{"formula": "triclinic S3Se5", "sg": "P1", "xc": "HSE06+D3", "calculated minimum direct band gap [eV]": 2.556}
{"formula": "HgCd3S3Se", "sg": "R3m", "case": "on the lattice of HgZn3S3Se", "xc": "B3LYP", "calculated minimum direct band gap [eV]": 1.703}
{"formula": "orthorhombic AlBN2", "sg": "Pmc21", "case": "-1.2% biaxial strain in the (100) plane", "xc": "RS-DDH", "calculated minimum direct band gap [eV]": 6.508}
{"formula": "HgZn5Te6", "sg": "C222", "xc": "HSE06 hybrid DFT", "calculated minimum direct band gap [eV]": 1.738}
{"formula": "tetragonal Cs2I4Se", "sg": "I4/mmm", "case": "+3% biaxial strain in the (001) plane, other dimensions held", "xc": "GGA-PBEsol", "calculated minimum direct band gap [eV]": 1.637}
{"formula": "Hg3SSe2", "sg": "I-4m2", "case": "on the lattice of Cd3SSe2", "xc": "r2SCAN0", "remark": "doubtful: the run may have ended in a false, metastable or unconverged electronic or spin state", "calculated minimum direct band gap [eV]": 0.195}
{"formula": "rhombohedral B3N2P", "sg": "R32", "xc": "TPSS", "calculated minimum direct band gap [eV]": 2.167}
{"formula": "trigonal Cd4Hg2S3Se3", "sg": "P3m1", "case": "on the lattice of Hg2Zn4S3Se3", "xc": "HSE06 hybrid DFT", "calculated minimum direct band gap [eV]": 1.207}
{"formula": "orthorhombic Mo2O8Zr", "case": "+1% uniaxial strain along [001]", "xc": "DD-RSH-CAM", "calculated minimum direct band gap [eV]": 6.577}
{"formula": "trigonal Bi4S3Sb2", "sg": "P-3m1", "case": "+2.25% biaxial strain in the (0001) plane", "xc": "rVV10", "calculated minimum direct band gap [eV]": 0.516}
{"formula": "orthorhombic As3In5PSb", "sg": "Imm2", "xc": "HSEsol", "calculated minimum direct band gap [eV]": 0.235}
{"formula": "tetragonal CaHgTe4Zn2", "sg": "I-4", "xc": "DD-r2SCANH", "calculated minimum direct band gap [eV]": 1.711}
{"formula": "trigonal F6GeKLi", "sg": "P312", "xc": "B3LYP+SOC", "calculated minimum direct band gap [eV]": 9.027}
{"formula": "trigonal Br2ClK3", "sg": "P-3m1", "case": "at 0.5 GPa", "xc": "HSE06 hybrid DFT", "calculated minimum direct band gap [eV]": 5.796}
{"formula": "Lu2Si2O7", "sg": "C2/m", "case": "+3% biaxial strain in the (100) plane", "expt.": "unstrained Lu2Si2O7 (C2/m): optical gap 7.15 eV (10 K, exciton peak in synchrotron VUV luminescence excitation)", "xc": "DFT-LDA", "calculated minimum direct band gap [eV]": 4.448}
{"formula": "orthorhombic LuO2", "sg": "Immm", "xc": "HSE06 hybrid DFT", "calculated minimum direct band gap [eV]": 5.266}